Calculated properties

PBEsol run on TlAlPAs [P3m1, trigonal], neutral Va_{Tl}, 36-atom cell finished: mean outward shift of the defect site's first shell of neighbours = -0.526 Å, largest shift of a host atom = 0.694 Å
r²SCAN run on In2GaAl3As6 (100) [C2/m, monoclinic], 20.4 Å film finished: surface energy = 0.5 J/m²
PBE run on ordered Cd0.2Zn0.8Se (11-20) [R3m, rhombohedral], 8.2 Å film finished: theoretical band gap = 1.7 eV [expt.: Cd0.2Zn0.8Se (alloy, zincblende, F-43m): band gap 2.37 eV (film, 300 K, spectroscopic ellipsometry)]
PBEsol run on rutile OsO2 (100), 11.2 Å film finished: work function = 5.4 eV